SevenNet-l3i5 (machine-learned potential) predicts that NbO2 (C2/m) (+2.4% biaxial strain in the (100) plane) has an atomic volume of 14 A^3/atom. When unstrained NbO2 (I41/a) is measured, the volume is 11.72 Å³/atom (diffraction).
PBE+U predicts that the Eu-Ni-Cu-Cd compound EuNi2Cu3Cd (Pnma) has an atomic volume of 16 A^3/atom.
PBE predicts that the La-Pd compound La7Pd3 (P63mc) has an atomic volume of 31 A^3/atom.
PBE gives ScBN2 (P3m1) an atomic volume of 10 A^3/atom.